formula	space group	system	lab value	functional	volume [Å³/atom]
RbKMgH4	I4mm	at 10 GPa	-	PET-OMAD-S (machine-learned potential)	12
TiVAs	P4/nmm	-	-	SOGGA	15
MgZnK2F6	Fm-3m	-	-	vdW-DF3-opt1	13
Y2H2SeS3	Pm	-	-	HSE06+D3(BJ)	21
NiRhCaSi2	I-4m2	+1.2% strain applied along the [110] axis	-	r²SCAN	16
NaBrCl2	R-3m	-	-	GGA-PBEsol	26
Rh2BaGeAs	Fmm2	-	-	r²SCAN	22
Ga4Al4NAs7	R3m	-	-	GGA-PBEsol	21
K2NiF4-type ZrBa2O4	-	(001) in-plane biaxial strain of -3%	unstrained ZrBa2O4 (I4/mmm): volume 17.16 Å³/atom (diffraction)	rigid-ion Morse (force field)	16
AlPd5Hf	P4/mmm	-	-	SevenNet-0 (machine-learned potential)	17
Ga2Au2MgSr	P-3m1	-	-	HSEsol+SOC	21
cubic boron monoarsenide	F-43m	-	volume 13.63 Å³/atom (diffraction)	PBEsol+D3(BJ)	13
Mo2NbTa3C6	P3m1	-	-	r²SCAN	11
SrAl4O7	C2/c	-2% uniaxial strain along [010]	unstrained SrAl4O7 (C2/c): volume 13.03 Å³/atom (diffraction)	GGA-PBEsol	13
OsBeGe	I4mm	-	-	LDA	12
InCuHf2	P4/mmm	-	-	PET-OMat-S (machine-learned potential)	19